* orthorhombic WO3 (Pbcn), (001)-plane biaxial strain: -3%: GGA-PBEsol (remark: doubtful) conduction-band effective mass 0.36 m₀; vs experiment: unstrained WO3 (P21/c): electron mass 0.9 m_e (298 K, approximate value)
* Li2Sc2SiS6 (Cc): HSE mean distance d_avg of the 4 nearest atoms from the Sc site 2.514 Å
* LiY2RuO6 (C2/m): GGA-PBEsol formation energy -2.51 eV/atom
* Mg6MnO8 (Fm-3m), -1% uniaxial strain along [001]: r²SCAN theoretical band-gap energy 2.93 eV
* CdCN2 (I-42d), on the lattice of ZnCN2: HSE06@PBE theoretical band-gap energy 3.66 eV
* Co1 Mo2 Ni1 (P4/mmm), same cell size and shape as Mo2RhCo: r²SCAN+SOC density of states within about 0.2 eV of the Fermi energy 0.813 states/eV per atom, largest local magnetic moment (spin contribution) 1.466 Bohr magnetons, magnitude of the largest atomic orbital magnetic moment 0.057 Bohr magnetons
* Al6 La1 Ni3 Pt1 (Amm2): GGA-PBEsol formation energy -0.70 eV/atom
* Cl2 Hg1 O2 Pb2 (C2/m): r²SCAN+rVV10 strong-absorption onset (α = 10 μm⁻¹) 3.511 eV, spectral reflectance at 589 nm 17.04 %, refractive index at a wavelength of 589 nm 2.406, Im(ñ) at 589 nm 0.000, refractive index at a wavelength of 193 nm 2.223, Im(ñ) at 193 nm 1.228
* NiAl5 (P-3m1): MACE-MPA-0 (machine-learned potential) C44 34.85 GPa, Poisson's ratio (Hill) 0.342, speed of sound (longitudinal, polycrystalline) 6.154 km/s, polycrystalline transverse sound velocity 3.018 km/s, Θ_D (elastic) 407.6 K
* CaB2O4 (Cccm): LAK V/N 9.7 A^3/atom; vs experiment: CaB2O4 (Pccn): volume 10.35 Å³/atom (diffraction)
* C4H9PO4S (Pc), uniaxial strain ε = +1% along [001]: HSE06+D3(BJ) theoretical direct band gap 5.433 eV, directionally averaged hole effective mass (harmonic mean) 1.748 m₀
* Au1 Pb1 (P63/mmc): PET-OMat-S (machine-learned potential) C11 62.86 GPa, C12 68.44 GPa, C13 60.58 GPa, C33 69.17 GPa, C44 15.79 GPa
* Fe2 S2 Se1 Te1 (Pm), at p = 12 GPa: r²SCAN longest Se bond length in the first coordination shell 2.510 Å, volume strain ε_V -7.958 %
* MnCo2Al (Fm-3m), +1.5% biaxial strain in the (001) plane, other dimensions held: GGA-PBEsol magnetization M 1.01 μ_B/atom; vs experiment: unstrained MnCo2Al (Fm-3m): saturation moment per atom 1 μB
* Cd5 Hg2 Se7 (R3m): r²SCAN directionally averaged hole effective mass (harmonic mean) 0.117 m₀
* C1 Co1 Sc1 Si1 (Pmc21): MACE-MPA-0 (machine-learned potential) (remark: without LO-TO splitting) ω_max(Γ) 761 cm^-1
* Sr3Ru2O7 (I4/mmm), -1.6% biaxial strain in the (001) plane: GGA-PBEsol density of states within about 0.4 eV of the Fermi energy 0.552 states/eV per atom, spin polarization near E_F 1.90 %, largest local magnetic moment (spin contribution) 0.570 Bohr magnetons
* Fe4 Hf1 Zr1 (F-43m): LDA magnetization M 0.51 μ_B/atom
* Al1 Au4 Zn2 (I4/mmm), (001)-plane biaxial strain: +1.6%: GGA-PBEsol (remark: doubtful) ΔE vs. the undeformed cell 1.393 meV per atom
* Cs4K2SbP (P-6m2): GGA-PBEsol (remark: doubtful: the gap is so narrow that the bands may be inverted) directionally averaged hole effective mass (harmonic mean) 1.325 m₀
* Co1 In3 (P42/mnm), (100)-plane biaxial strain: +0.8%: r²SCAN theoretical band-gap energy 0.00 eV
* Co1 Ir1 Mn6 (P4/mmm): MACE-MPA-0 (machine-learned potential) C44 154.2 GPa, Poisson's ratio (Hill) 0.166, speed of sound (longitudinal, polycrystalline) 4.999 km/s, polycrystalline transverse sound velocity 3.164 km/s, Θ_D (elastic) 457.1 K
* BaSrO4 (C2/m), at 8 GPa: GGA-PBEsol a-axis lattice constant 6.488 Å, b-axis length 5.055 Å, lattice parameter c 5.054 Å, density ρ 5.789 g cm⁻³, average nearest-neighbour interatomic distance 1.818 Å, minimum first-shell distance around Ba 2.510 Å
* tetragonal CaWO4, +3% axial strain along [001] at fixed cross-section: GW (G0W0 from PBE) theoretical direct band gap 6.125 eV
* Cu5 Ni1 Zn2 (Pmmm): GGA-PBEsol density of states within about 0.2 eV of the Fermi energy 0.369 states/eV per atom
* C30H20 (P-1), at p = 1 GPa: LDA (remark: doubtful) directionally averaged hole effective mass (harmonic mean) 6.842 m₀
* Fe3 Gd4 Mn1 Si4 (I-42m): GGA-PBEsol density of states within about 0.4 eV of the Fermi energy 0.988 states/eV per atom, spin polarization near E_F -14.56 %, largest local magnetic moment (spin contribution) 6.864 Bohr magnetons
* C21H12OSe2 (P2/c): r²SCAN+D3(BJ) average nearest-neighbour interatomic distance 1.201 Å, mean distance d_avg of the 2 nearest atoms from the Se site 1.868 Å
* Ag2 Cd1 Ge1 Se3 Te1 (Cm), uniaxial strain ε = -1% along [100]: SOGGA V/N 26.5 A^3/atom
* Bi1 Cd2 O6 P1 (Cmc21): HSE conduction-band effective mass 1.07 m₀
* Al1 As1 In4 P4 (R3m), (11-20)-plane biaxial strain: +2%: GGA-PBEsol (remark: doubtful: the gap is so narrow that the bands may be crossed or inverted) theoretical direct band gap 0.141 eV
* Ba2 Cd1 O2 S2 Zn1 (P3m1): rVV10 lowest optical phonon frequency at Γ (imaginary shown as negative) 50.10 cm^-1